monoclinic YMoN<sub>3</sub> (P2<sub>1</sub>/m) by hybrid DFT (HSE06) -> cell volume per atom 15.2 Å3/atom
rhombohedral Ni<sub>6</sub>ZnCdO<sub>14</sub> (R3) by DFT (PBEsol) (remark: doubtful) -> electron effective mass 2.52 m_e
CoC4N6 (Pnnm), Se substituting for N (next to 1 C), 1 in 24 by DFT (r2SCAN) -> cell length a 6.831 Å, lattice constant b 6.822 Å, unit-cell parameter c 7.142 Å, mean shortest interatomic distance from the doping site 1.697 Å, atomic volume change ΔΩ/Ω<sub>0</sub> 3.174 %
rhombohedral Cd<sub>2</sub>AlBiO<sub>6</sub> (R3) by GW (G0W0@HSE06) (remark: doubtful) -> calculated largest eigenvalue gap in the neighborhood of the Fermi level 2.454 eV
Rh5Al, (101) film, about 11 Å thick ({331} on the underlying cubic axes) by DFT (PBEsol) -> cell length a 2.726 Å, lattice constant b 11.18 Å, mean nearest-neighbour (NN) spacing 2.554 Å, separation of the outermost nuclei along the surface normal 9.568 Å
rhombohedral LaY<sub>2</sub>Ga<sub>6</sub> (R-3m) by AM05 (remark: doubtful: it includes the strain energy of another functional's geometry) -> energy relative to the composition-weighted average of LaGa<sub>2</sub> and YGa<sub>2</sub> in their P6/mmm forms 9.692 meV/atom
monoclinic Ir<sub>4</sub>Al<sub>2</sub>InSn<sub>3</sub> (Pm) by PET-OMat-S (machine-learned potential) -> incompressibility 138 GPa
avogadrite (KBF4) (Pnma), (010) surface, 8.2 Å film by DFT (r2SCAN) -> EA 0.82 eV
Zr3C2O (C2/m), (010) surface, 14.7 Å film by AM05 (remark: doubtful: it includes the strain energy of another functional's geometry) -> surface formation energy 2.42 J/m2
orthorhombic PdZn<sub>5</sub> (Amm2) by WC -> calculated band gap 0.00 eV
orthorhombic Sc<sub>3</sub>P(010) surface (Pnma), thickness t = 8.3 Å by DFT-LDA (remark: doubtful: it includes the strain energy of another functional's geometry) -> surface formation energy 1.64 J/m2
monoclinic Lu<sub>2</sub>Si<sub>2</sub>O<sub>7</sub>(010) surface (P2<sub>1</sub>/c), thickness t = 10.6 Å by DFT (r2SCAN) -> E<sub>vac</sub> − E<sub>VBM</sub> 6.99 eV
tetragonal Bi<sub>2</sub>CuO<sub>4</sub>(100) surface (I4/mmm), thickness t = 7.8 Å by DFT (r2SCAN) -> mean nearest-neighbour (NN) spacing 2.056 Å, vertical distance between the film's topmost and bottommost nuclei 5.900 Å, minimum atomic pair distance r<sub>min</sub> 1.839 Å
tetragonal Ce<sub>2</sub>Pt<sub>2</sub>In (P4/mbm) by PET-OMat-S (machine-learned potential) -> cell volume per atom 23.2 Å3/atom
rhombohedral Ti<sub>3</sub>VCN<sub>3</sub> (R3m), O substitutional on N (O<sub>N</sub>) (site 2 of 3), 1 of 12 replaced by DFT (r2SCAN) -> substitution energy -1.98 eV
orthorhombic Co<sub>9</sub>PdB<sub>4</sub>P<sub>2</sub> (Cmme), middle dopant–dopant configuration by DFT (r2SCAN) -> density of states N(E) averaged over approximately E<sub>F</sub> ± 0.4 eV 0.591 states/eV per atom, spin polarisation of the electronic states near the Fermi level -38.38 %, net μ<sub>spin</sub> per cell 20.18 μB, largest local magnetic moment (spin contribution) 1.197 μB, binding energy E<sub>b</sub> of the defect pair (negative for attraction) -0.097 eV
K2TlInAu4I8 (P222) by PET-MAD-S 1.6 (machine-learned potential) -> cell volume per atom 38.7 Å3/atom
tetragonal Pb<sub>3</sub>Sn<sub>2</sub>SSe<sub>4</sub> (I4/mmm), neutral Pb vacancy (VPb) (next to 4 S and 2 Se), 30-atom supercell, elemental reference states by vdW-DF-cx (remark: doubtful: it includes the strain energy of another functional's geometry) -> energy of formation 2.03 eV
monoclinic Sc<sub>2</sub>TaNbO<sub>8</sub> (C2), neutral Sc vacancy (VSc) (site 1 of 2), 24-atom supercell, elemental reference states by r²SCAN+D3(BJ)-ATM -> energy of formation 15.10 eV
Sc2O3 (R-3c) by MACE-MPA-0 (machine-learned potential) -> formation energy per atom -3.67 eV per atom; vs measured: Sc2O3 (Ia-3): formation enthalpy = -1908 kJ/mol (298 K, Kubaschewski thermochemical tables)
Ga7AlP4As4 (R3m), neutral As vacancy (site 3 of 4), 48-atom cell by DFT (r2SCAN) -> average outward displacement of the defect's nearest neighbors -0.239 Å, largest displacement of a host atom 0.348 Å
monoclinic SrLaCuSe<sub>3</sub>(010) surface (P2<sub>1</sub>/m), thickness t = 6.2 Å by DFT (PBEsol) -> surface formation energy 0.78 J/m2
BaSr5S2Te2Se2 (Pm) by SevenNet-0 (machine-learned potential) -> formation energy per atom -1.96 eV per atom
orthorhombic Zr<sub>6</sub>AlGaSe<sub>2</sub> (Amm2) by DFT (PBEsol) -> density of states N(E) averaged over approximately E<sub>F</sub> ± 0.4 eV 0.635 states/eV per atom, arithmetic mean of the Voigt and Reuss shear moduli 47.75 GPa, VRH-averaged elastic modulus E 125.9 GPa, highest Gamma-point phonon wavenumber of the calculated cell 348.8 cm-1, energy relative to the composition-weighted average of Zr<sub>3</sub>AlSe and Zr<sub>3</sub>GaSe in their Cmcm forms 1.094 meV/atom, ν<sub>H</sub> 0.319